Simulation summary

According to PET-MAD-S 1.6+D3(BJ) (machine-learned potential), Mg6ZnHg3S2Te8 (Cm) has a maximum phonon frequency at Γ (simulation cell) of 374.0 cm⁻¹ and a Mg3Zn2STe4–Mg3Hg2STe4 mixing energy (R3m endmembers as reference) of 1.528 meV per atom.

At the SevenNet-l3i5 (machine-learned potential) level, tetragonal Ba4S12Sn3Ti (I4mm) shows a maximum phonon frequency at Γ (simulation cell) of 417.1 cm⁻¹.

According to MACE-MPA-0 (machine-learned potential), tetragonal Cu8Ge2La4PSb5 (I-42m) has a maximum phonon frequency at Γ (simulation cell) of 237.2 cm⁻¹ and a La2Cu4GeSb3–La2Cu4GeP3 mixing energy (P-4m2 endmembers as reference) of -5.165 meV per atom.

According to PET-OMat-S (machine-learned potential), tetragonal IrO4W (I41md) has a maximum phonon frequency at Γ (simulation cell) of 704.0 cm⁻¹.

According to PBEsol, ellisite (Tl3AsS3) (R3m) has a maximum phonon frequency at Γ (simulation cell) of 343.0 cm⁻¹.

At the MACE-MPA-0 (machine-learned potential) level, cubic AlBaCaO6Ru (F-43m) (remark: not the ground state) shows a maximum phonon frequency at Γ (simulation cell) of 727.5 cm⁻¹.

At the MACE-MPA-0 (machine-learned potential) level, monoclinic Ge4S3Sn2Te3 (Pm) (remark: doubtful: it relaxed to a cell whose proportions differ from the given one's by over 8%) shows a maximum phonon frequency at Γ (simulation cell) of 229.9 cm⁻¹ and a SnGe2Te3–SnGe2S3 mixing energy (P21/m endmembers as reference) of 22.64 meV per atom.

According to PBEsol, KUO3 (Pm-3m) has a maximum phonon frequency at Γ (simulation cell) of 805.4 cm⁻¹ and a largest on-site spin moment of 0.841 μB. In the lab, KUO3 (Pm-3m) shows an ordered moment of 0.2 μB (for U, low-temperature neutron powder diffraction).

At the PET-MAD-S 1.6+D3(BJ) (machine-learned potential) level, orthorhombic Ge2I8KRb3 (Amm2) shows a maximum phonon frequency at Γ (simulation cell) of 152.6 cm⁻¹.

According to PET-MAD-S 1.6 (machine-learned potential), orthorhombic Br3ClI2Rb2W (Fmm2) has a maximum phonon frequency at Γ (simulation cell) of 303.1 cm⁻¹.

At the MACE-MPA-0 (machine-learned potential) level, SrPb2B3P3O15 (C2) shows a maximum phonon frequency at Γ (simulation cell) of 1118 cm⁻¹ and a PbBPO5–SrBPO5 mixing energy (P3221 endmembers as reference) of -0.141 meV per atom.

According to MACE-MPA-0 (machine-learned potential), BaSrSnBiO6 (F-43m) has a maximum phonon frequency at Γ (simulation cell) of 667.4 cm⁻¹.

At the MACE-MPA-0 (machine-learned potential) level, trigonal Ge4Se3TeZn4 (P3m1) shows a maximum phonon frequency at Γ (simulation cell) of 160.8 cm⁻¹.

At the SevenNet-0 (machine-learned potential) level, trigonal H9Li2MgNi3 (P-3m1) shows a maximum phonon frequency at Γ (simulation cell) of 1503 cm⁻¹ and a LiNiH3–MgNiH3 mixing energy (Pm-3m endmembers as reference) of -21.22 meV per atom.

At the r2SCAN+D3(BJ) level, monoclinic CaCdO7V2 (C2) shows a maximum phonon frequency at Γ (simulation cell) of 935.8 cm⁻¹ and a Ca2V2O7–Cd2V2O7 mixing energy (C2/m endmembers as reference) of 2.097 meV per atom.

According to MACE-MPA-0 (machine-learned potential), monoclinic HgPbSe5Sn3 (Cm) has a maximum phonon frequency at Γ (simulation cell) of 135.6 cm⁻¹.

At the EAM (force field) level, monoclinic ordered Mo0.25W0.75Pt2 (C2/m) shows a maximum phonon frequency at Γ (simulation cell) of 186.1 cm⁻¹ and a WPt2–MoPt2 mixing energy (Immm endmembers as reference) of -0.491 meV per atom.

According to PET-OMAD-S (machine-learned potential), monoclinic SSe3Sn2Sr2 (Cm) has a maximum phonon frequency at Γ (simulation cell) of 192.7 cm⁻¹ and a SrSnS2–SrSnSe2 mixing energy (Cm endmembers as reference) of -3.497 meV per atom.

According to PBEsol, NaBaSr3Ta3O12 (R-3m) has a maximum phonon frequency at Γ (simulation cell) of 852.8 cm⁻¹.

At the SevenNet-0 (machine-learned potential) level, tetragonal Fe4Ni3Pt3V2 (I4/mmm) shows a maximum phonon frequency at Γ (simulation cell) of 237.2 cm⁻¹ and a VFe2Pt3–VFe2Ni3 mixing energy (P4/mmm endmembers as reference) of 4.220 meV per atom.

According to MACE-MPA-0 (machine-learned potential), orthorhombic GePd2Pt2Si (Imma) has a maximum phonon frequency at Γ (simulation cell) of 411.0 cm⁻¹ and a PdPtGe–PdPtSi mixing energy (P4/nmm endmembers as reference) of 1.743 meV per atom.

According to HSE06, hexagonal GaGeRu6 (P-6m2) has a maximum phonon frequency at Γ (simulation cell) of 266.5 cm⁻¹.

At the PET-OMat-S (machine-learned potential) level, monoclinic BC3Cr8 (C2) shows a maximum phonon frequency at Γ (simulation cell) of 636.2 cm⁻¹ and a Cr2B–Cr2C mixing energy (Fddd endmembers as reference) of -6.444 meV per atom.

According to MACE-MPA-0 (machine-learned potential), monoclinic Lu4O4Te3 (C2/m) has a maximum phonon frequency at Γ (simulation cell) of 439.8 cm⁻¹.

According to PET-OMat-S (machine-learned potential), orthorhombic Ag3AuCu2Ga4 (Amm2) has a maximum phonon frequency at Γ (simulation cell) of 200.5 cm⁻¹.

At the PET-MAD-S 1.6 (machine-learned potential) level, SrNiS3 (P63/mmc) shows a maximum phonon frequency at Γ (simulation cell) of 376.3 cm⁻¹.

At the SevenNet-l3i5+D3(BJ) (machine-learned potential) level, monoclinic In2S5 (C2/m) shows a maximum phonon frequency at Γ (simulation cell) of 369.7 cm⁻¹.

At the SevenNet-0 (machine-learned potential) level, monoclinic Al2In2SSe3 (Cm) shows a maximum phonon frequency at Γ (simulation cell) of 437.0 cm⁻¹.

According to SevenNet-l3i5 (machine-learned potential), rhombohedral Ca4Ge3Pt4Si (R3) has a maximum phonon frequency at Γ (simulation cell) of 403.2 cm⁻¹ and a CaPtSi–CaPtGe mixing energy (P213 endmembers as reference) of -3.292 meV per atom.

According to PBEsol, SrS2O (Aea2) has a maximum phonon frequency at Γ (simulation cell) of 646.5 cm⁻¹.

At the SevenNet-0 (machine-learned potential) level, Mg4La6BC (C2/m) shows a maximum phonon frequency at Γ (simulation cell) of 336.1 cm⁻¹ and a Mg2La3C–Mg2La3B mixing energy (Cmmm endmembers as reference) of -4.976 meV per atom.

At the MACE-MPA-0 (machine-learned potential) level, monoclinic C3O9PbSr2 (C2) shows a maximum phonon frequency at Γ (simulation cell) of 1432 cm⁻¹.